When pyrite palladium diselenide is calculated with MACE-MPA-0 (machine-learned potential), the volume is 20.4 Å³ per atom. In experiments on PdSe2 (Pbca), the volume is 21.20 Å³/atom (diffraction).

We ran r2SCAN+rVV10 on SnSe2 (R-3m) and found that its volume is 26.4 Å³ per atom. In the lab, SnSe2 (P-3m1) shows a volume of 25.73 Å³/atom (diffraction).